PBEsol+SOC gives CoSb2O6 (P-31m) (remark: doubtful: the gap is so narrow that the bands may be crossed or inverted) a calculated energy gap of 0.04 eV. Experimentally, CoSb2O6 (P42/mnm) has an optical gap of 1.82 eV (powder, UV-visible spectroscopy).